First-principles data

Experimentally, CdTe (P63mc) has a band gap of 1.47 eV (film, UV-Vis absorption). At the RPBE+D3 level, the hexagonal CdTe (11-20) surface (14.0 Å thick film) shows a calculated minimum direct band gap of 1.391 eV.
According to DFT-LDA, the (11-20) surface of GeSi5 in P3m1 (5.8 Å film, hydrogen-capped) has a calculated minimum direct band gap of 1.471 eV.
At the DFT (PBEsol) level, In<sub>2</sub>BrI in Amm2, No. 38 shows a calculated minimum direct band gap of 0.862 eV.
Experimentally, GeSe (Pnma) has a smallest direct gap of 1.52 eV (nanostructure, 4 layers, diffuse reflectance). According to HSE06 hybrid DFT, a two-dimensional crystal of α-GeSe (layer count 3) has a calculated minimum direct band gap of 1.420 eV.
Experiment gives bulk WS2 (P63/mmc) a smallest direct gap of 1.97 eV (spectroscopic ellipsometry). According to LDA (VWN), a two-dimensional crystal of WS<sub>2</sub> in P6<sub>3</sub>/mmc, No. 194 (1 monolayer) has a calculated minimum direct band gap of 1.905 eV.
At the HSE06 hybrid DFT level, the (110) surface of diaspore (HAlO2) in Pnma (5.5 Å film) (remark: doubtful: the cells may differ in a second way, such as a distortion that only some of them made, so their differences needn't come from the stated change) shows a calculated minimum direct band gap of 5.097 eV.
At the HSE06@PBE level, HgNa<sub>2</sub>O<sub>2</sub> in I4/mmm, No. 139 shows a calculated minimum direct band gap of 3.279 eV.
Experiment gives bulk HgTe (F-43m) a band gap of 0 eV (a semimetal, at an unstated temperature). According to MS2, the HgTe (110) surface in F-43m, No. 216 (9.2 Å thick film) has a calculated minimum direct band gap of 0.783 eV.
According to HSE06 hybrid DFT, the Cd<sub>2</sub>HgS<sub>2</sub>Se (11-20) surface in P3m1, No. 156 (4.3 Å thick film) has a calculated minimum direct band gap of 2.610 eV.
According to HSE06@PBE, the ZnMgTe<sub>2</sub> (11-20) surface in P3m1, No. 156 (6.6 Å thick film) has a calculated minimum direct band gap of 3.158 eV.
As measured, ZrO2 (tetragonal, P42/nmc) has a smallest direct gap of 5.87 eV (film, nanostructure, 5 nm layers in Al2O3 nanolaminate, Al2O3 absorption subtracted, optical transmission and reflection). According to HSEsol, tetragonal ZrO<sub>2</sub> has a calculated minimum direct band gap of 5.714 eV.
According to r2SCAN meta-GGA, the MgPbSe<sub>2</sub> (11-20) surface in R-3m, No. 166 (8.1 Å thick film) has a calculated minimum direct band gap of 2.288 eV.